With MEAM (force field), we obtain for Mn2FeCo3Ni6 (Pmm2) (+1.6% biaxial strain in the (001) plane, other dimensions held) a strain energy of 7.112 meV/atom and an average in-plane stress (σ_xx + σ_yy)/2 (tensile > 0) of 6.075 GPa.
Calculations on gallium(III) arsenide (No. 194) with DFT (LDA) yield a calculated band gap E_g of 0.00 eV. In experiments on GaAs (zincblende, F-43m), the band gap is 1.42 eV (300 K, spectroscopic ellipsometry).
Calculations on TiS2 (P-3m1) (+2.4% biaxial strain in the (0001) plane) with PBE+D3(BJ) yield a length of lattice vector a of 3.436 Å, a lattice constant c of 5.461 Å, a volumetric mass density of 3.330 g/cm3, an average distance from each atom to its closest neighbor of 2.426 Å, a shortest center-to-vertex distance in the S coordination polyhedron of 2.426 Å and a maximum first-shell bond length around sulfur of 2.426 Å. In the lab, unstrained TiS2 (CdI2 type, P-3m1) shows a = 3.408, c = 5.701 Å. In the lab, unstrained TiS2 (P-3m1) shows a density of 3.24 g/cm³.
Calculations on KCuTiN2 (No. 115) (-0.5% isotropic strain within the (001) plane) with GW (G0W0@LDA) yield a calculated direct band gap of 2.144 eV.
With PBE+rVV10L, we obtain for CdCl2-type CoCl2 (R-3m) (+1.6% uniaxial strain along [11-20], other dimensions held) a highest spin magnetic moment among all atomic sites of 2.526 μ_B. When unstrained CoCl2 (R-3m) is measured, the ordered moment is 3 μB (for Co, neutron diffraction).
Calculations on B2 TiPt (Pm-3m) with AM05 yield a D(E) averaged from about 0.2 eV below to about 0.2 eV above E_F of 1.405 states/eV per atom and a mean Fermi velocity ⟨v_F⟩ of 3.966 10⁵ m/s.
Calculations on InGa2N3 (No. 119) (under uniaxial strain of -1% in the [001] direction) with GFN1-xTB (tight binding) (remark: without LO-TO splitting) yield a top zone-centre optical mode of 472 cm^-1.
With DFT-r2SCAN, we obtain for Nb2WMoS8 (No. 25) (+2% isotropic strain within the (010) plane) a D(E) averaged from about 0.4 eV below to about 0.4 eV above E_F of 0.386 states/eV per atom.
Calculations on Na3CaYSe4 (No. 215) with DFT-PBE yield an electron band mass of 0.42 m_e.
With PBE+D3(BJ), we obtain for Sr2SnPbO6 (P4/mmm) (at 2 GPa) (remark: doubtful) a D(E) averaged from about 0.2 eV below to about 0.2 eV above E_F of 0.029 states/eV per atom.
Calculations on Sn2PbSi (R3m) with RPBE yield an atomic volume of 35.4 Å³ per atom.
Calculations on HfTaNb2Si4 (No. 47) (P = 10 GPa) with PW91 yield a D(E) averaged from about 0.2 eV below to about 0.2 eV above E_F of 0.457 states/eV per atom.